purple plague (gold dialuminide) | DFT-PBEsol | lattice constant a 6.000 Å | crystallographic density Dx 7.716 g/cm^3 | average nearest-neighbor distance 2.598 Å; vs experimental value: a = 6 Å (face-centred cubic), density 7.5 g/cm³ (C1)
GeSi₂ (P-3m1), +3.6% isotropic strain within the (0001) plane | DFT-PBEsol | lattice constant a 4.034 Å | c-axis lattice parameter 9.391 Å | crystallographic density Dx 3.232 g/cm^3 | average nearest-neighbor distance 2.384 Å | minimum first-shell coordination distance d_min of Si 2.352 Å | longest Si–neighbour distance in the first coordination sphere 2.448 Å
WNbSr₂O₆ (P4/m) | DFT-r2SCAN | lattice constant a 5.674 Å | c-axis lattice parameter 4.012 Å | crystallographic density Dx 7.046 g/cm^3 | average nearest-neighbor distance 2.157 Å | minimum first-shell coordination distance d_min of O 2.000 Å | longest O–neighbour distance in the first coordination sphere 2.016 Å
NiZnN2Cl2 (Amm2), at 4 GPa | rev-vdW-DF2 | lattice constant a 3.398 Å | unit cell dimension b 3.240 Å | c-axis lattice parameter 15.41 Å | crystallographic density Dx 4.365 g/cm^3 | average nearest-neighbor distance 1.975 Å | minimum first-shell coordination distance d_min of Cl 1.962 Å
PtNiGd₂O₆ (P2₁/c) | PBE+U | lattice constant a 5.390 Å | unit cell dimension b 5.777 Å | c-axis lattice parameter 9.425 Å | β (conventional cell) 124.8 degrees
MoVN2 (P4/mmm), at 15 GPa | DFT-PBEsol | lattice constant a 2.931 Å | c-axis lattice parameter 4.142 Å | crystallographic density Dx 8.165 g/cm^3 | average nearest-neighbor distance 2.071 Å | minimum first-shell coordination distance d_min of V 2.071 Å | longest V–neighbour distance in the first coordination sphere 2.072 Å
ZnCdCaS₃ (P3m1), +2% isotropic strain within the (0001) plane | DFT-PBE | lattice constant a 4.227 Å | c-axis lattice parameter 10.19 Å | crystallographic density Dx 3.306 g/cm^3 | average nearest-neighbor distance 2.498 Å | minimum first-shell coordination distance d_min of Cd 2.559 Å | longest Cd–neighbour distance in the first coordination sphere 2.577 Å
strontium acetylide-I, [110] axis strained uniaxially by +1.5% | DFT-PBE | lattice constant a 4.143 Å | c-axis lattice parameter 6.799 Å | crystallographic density Dx 3.178 g/cm^3 | average nearest-neighbor distance 1.764 Å | minimum first-shell coordination distance d_min of C 1.262 Å | longest C–neighbour distance in the first coordination sphere 1.262 Å; vs experimental value: unstrained SrC2 (I4/mmm): a = 4.11 Å, density 3.26 g/cm³ (X-ray density)
Ni₇LaGd (R-3m) | PBE+U | lattice constant a 5.015 Å | c-axis lattice parameter 36.33 Å
SnZrSSe₃ (P3m1), -1% isotropic strain within the (0001) plane | PBE+D3(BJ) | lattice constant a 3.722 Å | c-axis lattice parameter 12.05 Å | crystallographic density Dx 5.503 g/cm^3 | average nearest-neighbor distance 2.652 Å | minimum first-shell coordination distance d_min of Se 2.697 Å | longest Se–neighbour distance in the first coordination sphere 2.701 Å
Al₂MnMoHf₂ (Amm2), +1% isotropic strain within the (010) plane | DFT-PBE | lattice constant a 8.698 Å | unit cell dimension b 5.210 Å | c-axis lattice parameter 8.996 Å | crystallographic density Dx 9.154 g/cm^3 | average nearest-neighbor distance 2.710 Å | minimum first-shell coordination distance d_min of Mo 2.523 Å
beta-beryllium monoxide, +2% isotropic strain within the (001) plane | DFT-PBEsol | lattice constant a 4.706 Å | c-axis lattice parameter 2.666 Å | crystallographic density Dx 2.814 g/cm^3 | average nearest-neighbor distance 1.627 Å | minimum first-shell coordination distance d_min of O 1.627 Å | longest O–neighbour distance in the first coordination sphere 1.695 Å; vs experimental value: unstrained BeO (beta, tetragonal, P42/mnm): density 2.69 g/cm³; unstrained BeO (β, P42/mnm): a = 4.75, c = 2.74 Å (high-temperature phase, prepared at 2100 C, X-ray diffraction)
Sr2HfSnO6 (P4/mmm), at 12 GPa | DFT (LDA) | lattice constant a 5.601 Å | c-axis lattice parameter 3.982 Å | crystallographic density Dx 7.557 g/cm^3 | average nearest-neighbor distance 2.144 Å | minimum first-shell coordination distance d_min of O 1.975 Å | longest O–neighbour distance in the first coordination sphere 1.991 Å
ZrHf₃O₈ (Pm-3m) | DFT-r2SCAN | lattice constant a 5.048 Å | crystallographic density Dx 9.742 g/cm^3 | average nearest-neighbor distance 2.183 Å
Bi₆Mn₂Ca₂O₁₃ (Pm) | PBE+U | lattice constant a 5.926 Å | unit cell dimension b 7.274 Å | c-axis lattice parameter 9.102 Å | β (conventional cell) 108.3 degrees
Ti₇C₃N₄ (I4mm) | DFT-PBEsol | lattice constant a 2.999 Å | c-axis lattice parameter 29.74 Å | crystallographic density Dx 5.304 g/cm^3 | average nearest-neighbor distance 2.110 Å | minimum first-shell coordination distance d_min of N 2.093 Å | longest N–neighbour distance in the first coordination sphere 2.143 Å